Simulation summary

crystal  space group  case  experiment  method  remark  result
rhombohedral magnesium zinc oxide Mg₅Zn₃O₈  R3m  -1.5% (0001) biaxial strain  -  PBEsol  -  calculated smallest direct gap 2.437 eV
orthorhombic titanium niobium germanide TiNbGe₂  Amm2  +0.75% (100) biaxial strain  -  r2SCAN+SOC  -  density of states at the Fermi energy 0.428 states/eV per atom; average vF 6.010 10⁵ m/s
Nb  Im-3m  at 4 GPa  -  SCAN  -  electronic DOS in a window of about ±0.2 eV centered on the Fermi energy 1.433 states/eV per atom; average vF 5.919 10⁵ m/s
monoclinic InSbS₃  C2/m  -  -  PET-OMAD-S+D3(BJ) (machine-learned potential)  -  ΔHf -0.46 eV per atom
orthorhombic hafnium titanium oxide HfTi₃O₈  Cmmm  -1% (001) biaxial strain  -  SevenNet-l3i5 (machine-learned potential)  -  V/N 11.1 Å3/atom
trigonal CdMgPI  P3m1  +0.5% (0001) biaxial strain  -  LDA  -  V/N 29.5 Å3/atom
orthorhombic lead strontium zirconium oxide PbSrZr₂O₆  Amm2  -  -  PBE  -  V/N 14.7 Å3/atom
wurtzite ZnSe  P63mc  -3% biaxial strain in the (0001) plane  unstrained ZnSe (wurtzite, P63mc): band gap = 2.8 eV (300 K, direct)  PBE0@PBE  -  calculated band gap 2.94 eV
half-Heusler CuMgSb  -  +1.5% (001) biaxial strain  -  AM05  -  calculated band gap 0.00 eV
hexagonal intermetallic CoCu  P6̄m2  -2.4% (112̄0) biaxial strain  -  r²SCAN  -  electronic DOS in a window of about ±0.2 eV centered on the Fermi energy 0.609 states/eV per atom; average vF 4.774 10⁵ m/s; DOS spin polarization near EF -54.59 %; maximum local spin moment 1.926 μB
GeSiO4  Cmmm  -  -  GW (G₀W₀@PBE)  -  calculated smallest direct gap 5.551 eV
tetragonal niobium nitride NbN  I4₁md  -  NbN (hexagonal epsilon-NbN, P63/mmc): Poisson's ratio = 0.272 (ceramic, 300 K, ultrasonic interferometry), longitudinal speed of sound = 8.77 km/s (ceramic, 300 K, ultrasonic interferometry), transverse speed of sound = 4.91 km/s (ceramic, 300 K, ultrasonic interferometry), Debye temperature = 738 K (ceramic, 300 K, from elastic constants, ultrasonic interferometry)  PBEsol  -  C33 652.3 GPa; C44 226.7 GPa; Poisson's ratio (Voigt–Reuss–Hill average) 0.205; longitudinal wave velocity of the polycrystalline aggregate 8.974 km/s; isotropic aggregate VS 5.468 km/s; Debye temperature derived from elastic moduli 817.0 K
monoclinic Te  C2/m  -  Te (P3121): Young's modulus = 41 GPa; Te (P3221): transverse speed of sound = 1.41 km/s (polycrystal, 98% dense, ultrasonic pulse-echo); Te (hexagonal, P3121): Poisson's ratio = 0.33, longitudinal speed of sound = 2610 m/s (293 K); Te (trigonal, P3121): shear modulus = 16 GPa  PBE+D3(BJ)  -  average vF 8.955 10⁵ m/s; Voigt–Reuss–Hill shear modulus 10.42 GPa; E_Hill 29.22 GPa; Poisson's ratio (Voigt–Reuss–Hill average) 0.402; longitudinal wave velocity of the polycrystalline aggregate 3.054 km/s; isotropic aggregate VS 1.236 km/s
alpha-quartz SiO₂  P3₂21  at 8 gigapascals  SiO2 (P3221) at ambient pressure: volume = 12.55 Å³/atom (diffraction)  Vashishta (force field)  -  V/N 10.7 Å3/atom
orthorhombic intermetallic Pt₂NiAg₂Cu₇  Pmmm  -  -  r²SCAN  doubtful: the average over energy may be far from the value at the Fermi level itself, and can even change the other way  electronic DOS in a window of about ±0.4 eV centered on the Fermi energy 0.431 states/eV per atom
ideal beta-cristobalite GeO2  Fd-3m  -  GeO2 (rutile, P42/mnm): highest zone-centre phonon = 870 cm⁻¹ (B2g Raman)  LDA  without LO-TO splitting  ω_max(Γ) 1106 cm⁻¹
monoclinic hafnium zirconium nitride HfZr₂N₃  P2₁/m  uniaxially strained by +0.5% along [100]  -  PBE  -  unit-cell parameter a 5.640 Å; unit-cell parameter b 3.229 Å; c 7.914 Å; volumetric mass density 9.285 g cm⁻³; average distance from each atom to its closest neighbor 2.264 Å; minimum distance from Zr to its nearest neighbors 2.290 Å
rhombohedral aluminum ruthenium iron oxide Al₂RuFeO₆  R3  +1.5% (0001) biaxial strain  -  PET-OMat-S (machine-learned potential)  -  V/N 10.0 Å3/atom
cuprite (Cu₂O)  -  +1.2% (001) biaxial strain  unstrained Cu2O (cubic, Pn-3m): density = 6 g/cm³ (298 K)  PBEsol  -  volumetric mass density 6.290 g cm⁻³; average distance from each atom to its closest neighbor 1.831 Å; minimum distance from Cu to its nearest neighbors 1.831 Å; maximum first-shell bond length around copper 1.831 Å
delta3-MoN  -  -  band gap = 0 eV (hexagonal, ordered, a metal, no gap)  BLYP  -  calculated band gap 0.00 eV
NiSb2F12  I-42d  -  -  PBE+U  -  maximum local spin moment 1.870 μB
MnAgAl2  P4/mmm  on the lattice of MnNiAl2  -  PBEsol  -  electronic DOS in a window of about ±0.2 eV centered on the Fermi energy 0.513 states/eV per atom; average vF 3.699 10⁵ m/s; DOS spin polarization near EF -54.30 %; maximum local spin moment 1.220 μB
hexagonal aluminum germanide Al₃Ge  P6₃/mmc  fixed Ga₃Ge cell  -  PBE  -  average distance from each atom to its closest neighbor 2.980 Å; avg. NN distance at the Al site (12 neighbors) 2.998 Å
Zn3GeO4  Cm  -  -  rev-vdW-DF2  doubtful: it relaxed to a cell whose proportions differ from the given one's by over 8%  V/N 12.5 Å3/atom